Calculated properties

According to AM05, stannite SnCdCu2S4 (at p = 1.5 GPa) (remark: doubtful: the gap is so narrow that the bands may be crossed or inverted) has a calculated Eg (direct) of 0.075 eV. Measurements on SnCdCu2S4 (stannite, I-42m) at ambient pressure find a band gap of 1.29 eV (direct).
According to DFT-r2SCAN, ZnHgSeS in Cc, no. 9 (+2.4% strain applied along the [010] axis) has an atomic volume of 24.3 Å³ per atom.
At the PET-OMAD-S+D3(BJ) (machine-learned potential) level, Cs4SSe in R-3m shows a polycrystalline shear modulus in the Voigt-Reuss-Hill approximation of 3.37 GPa, an E_Hill of 9.43 GPa, a C11 of 19.57 GPa, a C12 of 12.93 GPa, a C13 of 13.86 GPa and a C33 of 19.42 GPa.
According to GLLB-SC, HgAs2O6 in P-31m, no. 162 has a calculated Eg (direct) of 2.941 eV.
According to SCAN+rVV10, Sc2MgSiO6 in R-3, no. 148 has a calculated Eg (direct) of 5.203 eV.
At the r²SCAN+D3(BJ) level, HgNO2 in P21/c (at 6 GPa) shows a lattice parameter a of 3.267 Å, a cell length b of 10.29 Å, a unit cell dimension c of 6.362 Å, a density of 7.899 g/cm³, an average distance from each atom to its closest neighbor of 1.497 Å and a smallest first-neighbour distance of oxygen of 1.222 Å.
According to DFT-r2SCAN, In4PAs3 in P-4m2, no. 115 has a min. optical phonon freq. at Γ (imag. as negative) of 49.99 1/cm, an isotropic average of the lattice thermal conductivity tensor at 300 K of 25.95 W/(m·K), a lattice contribution to the thermal conductivity normal to the c axis at 300 K of 27.16 W/(m·K), a c-axis κ_lat at 300 K of 23.52 W/(m·K) and a mean κ_lat of the monoisotopic crystal at T = 300 K of 26.00 W/(m·K).
According to SG4, CaSO4 in I4_1/amd, no. 141 has an atomic volume of 12.4 Å³ per atom. In experiments on CaSO4 (Cmcm), the volume is 12.73 Å³/atom (diffraction).
At the DFT-r2SCAN level, TlIrZrMg in F-43m, no. 216 (same cell size and shape as MgZrIrAl) shows an average distance from each atom to its closest neighbor of 2.780 Å and a ⟨dNN⟩ (Tl site, 8-fold coordination) of 2.780 Å.
At the DFT-r2SCAN level, MgCd3S4 in P3m1 (+1.5% uniaxial strain along [0001]) shows an atomic volume of 24.9 Å³ per atom.
According to DFT-r2SCAN, ZnMgO2 in P4/mmm, no. 123 (+0.5% strain applied along the [110] axis) has a lattice parameter a of 3.006 Å, a unit cell dimension c of 4.228 Å, a density of 5.289 g/cm³, an average distance from each atom to its closest neighbor of 2.114 Å, a smallest first-neighbour distance of oxygen of 2.114 Å and a largest O–ligand distance in the first coordination shell of 2.132 Å.
According to HISS+SOC, Pd2Se2IBr3 in Pm, no. 6 (same cell size and shape as Pd2Te2IBr3) has a calculated Eg (direct) of 0.879 eV.
According to DFT-r2SCAN, RhIrW2 in P4/mmm, no. 123 has a bulk modulus K of 338 GPa.
According to DFT (LDA), Au4Ti in I4/m, no. 87 (under biaxial strain of +2.4% in the (110) plane) (remark: doubtful: the average over energy may be far from the value at the Fermi level itself, and can even change the other way) has a D(E) averaged from about 0.2 eV below to about 0.2 eV above EF of 0.716 states/eV per atom.
According to DFT-r2SCAN, Ca3CdF8 in Pm-3m has a bulk modulus K of 96 GPa.
At the MACE-MPA-0 (machine-learned potential) level, RhZn2In in I-4m2 (remark: without LO-TO splitting) shows a highest optical phonon frequency at Γ of 177 1/cm.
According to DFT-PBEsol, VS in P-6m2, no. 187 has a resistivity ρ at 300 K of 13.7 micro-ohm cm.
According to DFT-r2SCAN, TiZr3O8 in P-43m, no. 215 (under biaxial strain of +0.8% in the (001) plane) has an energy difference ΔE with respect to the unstrained lattice of 1.847 meV/atom and a mean in-plane normal stress in the tension-positive convention of 3.349 GPa.
According to WC, Ge2BiSbS5 in Cm, no. 8 (remark: doubtful: it includes the strain energy of another functional's geometry) has a formation energy from the elements of -0.26 eV atom⁻¹.
At the DFT-HSE06 level, PtCoF6 in R-3, no. 148 (remark: doubtful: two programs disagree under PBEsol) shows a calculated band gap of 3.70 eV.
According to HSE06+D3(BJ), TiZrHfS6 in Cm, no. 8 has a calculated band gap of 1.03 eV.
At the GAM level, H4SnNBr3 in R3 (remark: doubtful) shows a static εr of 9.8.
According to PET-OMat-S (machine-learned potential), Hf2YB6 in P6/mmm, no. 191 (remark: without LO-TO splitting) has a highest optical phonon frequency at Γ of 781 1/cm.
At the DFT-r2SCAN level, Mo2Rh in Cmme shows a density of 10.82 g/cm³, an average distance from each atom to its closest neighbor of 2.628 Å, a lattice parameter a of 3.270 Å, a cell length b of 4.308 Å, a unit cell dimension c of 12.85 Å and a ⟨dNN⟩ (Rh site, 14-fold coordination) of 2.846 Å.